ordered PbS<sub>0.5</sub>Se<sub>0.25</sub>Te<sub>0.25</sub> (space group #160), biaxially strained by -3% in the (0001) plane | MACE-MPA-0 (machine-learned potential) | ΔE vs. the undeformed cell 10.20 meV/atom | mean biaxial stress (tension positive) -1.821 GPa
Hg3SeTe2 (space group I-4m2) | PBEsol (remark: doubtful) | cell volume per atom 32.7 Å³/atom
Ge2Ga2Se5 (space group P-3m1) | rVV10 | mass per unit volume 5.401 g/cc | average nearest-neighbour interatomic distance 2.694 Å | unit-cell edge length a 3.902 Å | cell length c 15.85 Å | mean first-shell distance at the Se site 2.776 Å
Cd<sub>4</sub>CuGaO<sub>6</sub> (space group #10) | MACE-MPA-0 (machine-learned potential) | formation enthalpy -1.13 eV/atom
CsGeClI<sub>2</sub> (space group #47) | PBE | frequency of the lowest Γ-point optical mode (negative values denote imaginary frequencies) -165.6 cm^-1
lithium orthoarsenate (space group #139) | PBEsol (remark: without LO-TO splitting) | ω<sub>max</sub>(Γ) 748 cm^-1 [measured: Li3AsO4 (Pnma): highest zone-centre phonon 888 cm⁻¹ (powder, infrared absorption)]
BiAlO<sub>3</sub> (space group #160) | PBE | electron band mass 0.32 m₀
GeBi<sub>2</sub>Te<sub>4</sub>, two-dimensional crystal, +0.5% equibiaxial in-plane strain | HSE06 | calculated band gap 0.65 eV
LaYAl2O6 (space group Imm2) | HSE06 | calculated band gap 5.75 eV
GaSc<sub>3</sub>O<sub>6</sub> (space group #146), biaxially strained by +1% in the (0001) plane | PET-OMat-S (machine-learned potential) | ΔE vs. the undeformed cell 2.369 meV/atom | mean biaxial stress (tension positive) 3.314 GPa
TiOCl (space group Pmmn), +3% biaxial strain in the (001) plane, other dimensions held | rVV10 | DOS within ~0.2 eV of E<sub>F</sub> 0.634 states/eV per atom | mean biaxial stress (tension positive) 5.303 GPa
GeSi<sub>4</sub>C<sub>7</sub> (space group #174) | PBE+D3(BJ) | calculated band gap 0.27 eV
Zn<sub>4</sub>S<sub>3</sub>O (space group #8), biaxially strained by +1.2% in the (010) plane | PBEsol | calculated E<sub>g</sub> (direct) 0.547 eV
NiPtF6 (space group R-3), -0.75% biaxial strain in the (0001) plane | LDA | cell volume per atom 10.9 Å³/atom [measured: unstrained NiPtF6 (R-3): volume 12.00 Å³/atom (diffraction)]
lithium niobate-type TiFeO<sub>3</sub>, biaxially strained by -0.5% in the (0001) plane | PBE | cell volume per atom 10.4 Å³/atom [measured: unstrained TiFeO3 (R-3): volume 10.53 Å³/atom (diffraction)]
MoGeSi (space group #107) | PBE | cell volume per atom 14.5 Å³/atom
ordered W<sub>0.2</sub>Mo<sub>0.8</sub>As<sub>0.6</sub>P<sub>0.4</sub> (space group #8) | AM05 | DOS within ~0.2 eV of E<sub>F</sub> 0.455 states/eV per atom
Pb2SbTaO6 (space group P4/mmm), at 8 GPa | r2SCAN | cell volume per atom 13.5 Å³/atom
YSc2InN4 (space group P2/m) | PBEsol | electron band mass 0.27 m₀
In5P3As2 (space group R3m) | GFN1-xTB (tight binding) | Voigt–Reuss–Hill shear modulus 19.95 GPa | Young's modulus E in the Hill approximation 53.99 GPa | C<sub>11</sub> 92.40 GPa | C<sub>12</sub> 48.77 GPa | C<sub>13</sub> 42.94 GPa | C<sub>33</sub> 97.30 GPa
InVTe<sub>4</sub> (space group #10), biaxially strained by +0.75% in the (001) plane | LDA | net magnetization 0.00 μB per atom
rutile germanium(IV) oxide (space group #136), +4.5% shear, axes [100] and [001] | mBJ | calculated band gap 3.07 eV [measured: unstrained GeO2 (rutile, P42/mnm): optical gap 5.35 eV (direct-allowed transition)]
Mn5Ga3 (space group P63/mcm) | PBE | mass per unit volume 7.196 g/cc | average nearest-neighbour interatomic distance 2.493 Å | unit-cell edge length a 7.183 Å | cell length c 4.998 Å | mean Ga-site bond distance (CN = 11) 2.641 Å
Al<sub>2</sub>NP (space group #156) | PET-MAD-S 1.6 (machine-learned potential) | frequency of the lowest Γ-point optical mode (negative values denote imaginary frequencies) 170.3 cm^-1